SCAN run on TiTaO4 [Cmmm, #65] finished: density of states within about 0.2 eV of the Fermi level = 0.434 states/eV per atom, spin polarisation near the Fermi level = 71.00 %, largest spin moment on one atom = 0.491 μB
PBE run on InAlPSb [P3m1, #156], -0.8% (10-10) biaxial strain finished: density of states within about 0.2 eV of the Fermi level = 0.074 states/eV per atom, energy relative to the unstrained cell = 1.114 meV/atom, mean in-plane stress, positive in tension = -0.811 GPa
PBE run on molybdenum diboride [P6_3/mmc, #194], +4.5% (11-20) biaxial strain finished: density of states within about 0.2 eV of the Fermi level = 0.253 states/eV per atom, energy relative to the unstrained cell = 77.28 meV/atom, mean in-plane stress, positive in tension = 27.04 GPa
MS2 run on fcc Ir [Fm-3m], at 20 GPa finished: density of states within about 0.2 eV of the Fermi level = 0.799 states/eV per atom, mean Fermi velocity = 8.706 10⁵ m/s
PBE run on Hf2VMoSi4 [Pmmm, #47] finished: density of states within about 0.2 eV of the Fermi level = 0.812 states/eV per atom
r²SCAN run on CoAgAl [P3m1], +2.4% biaxial strain in the (0001) plane finished: density of states within about 0.2 eV of the Fermi level = 0.421 states/eV per atom, mean Fermi velocity = 4.844 10⁵ m/s, spin polarisation near the Fermi level = -12.91 %, largest spin moment on one atom = 1.684 μB, energy relative to the unstrained cell = 12.88 meV/atom, mean in-plane stress, positive in tension = 5.522 GPa
LDA run on FePtB [Ima2], on the lattice of FeNiB finished: density of states within about 0.2 eV of the Fermi level = 0.778 states/eV per atom, spin polarisation near the Fermi level = -34.70 %, largest spin moment on one atom = 1.294 μB
vdW-DF run on Hf2TiSe6 [R-3], +2.4% uniaxial strain along [11-20] (remark: doubtful) finished: density of states within about 0.2 eV of the Fermi level = 0.089 states/eV per atom
LAK run on Bh CoPt [P-6m2], at 6 GPa finished: density of states within about 0.2 eV of the Fermi level = 0.769 states/eV per atom, mean Fermi velocity = 4.573 10⁵ m/s, spin polarisation near the Fermi level = -66.04 %, largest spin moment on one atom = 2.130 μB; vs lab value: CoPt (P4/mmm): ordered moment = 1.7 μB (for Co, on a powder)
rSCAN run on MgZrAs2 [R-3m, #166] finished: density of states within about 0.2 eV of the Fermi level = 0.171 states/eV per atom, mean Fermi velocity = 5.973 10⁵ m/s
r²SCAN run on AlWRu [I4mm, #107], at a pressure of 16 GPa finished: density of states within about 0.2 eV of the Fermi level = 0.406 states/eV per atom, mean Fermi velocity = 5.312 10⁵ m/s
LAK run on HfTaSi2 [Pmmm, #47] finished: density of states within about 0.2 eV of the Fermi level = 0.450 states/eV per atom, mean Fermi velocity = 6.460 10⁵ m/s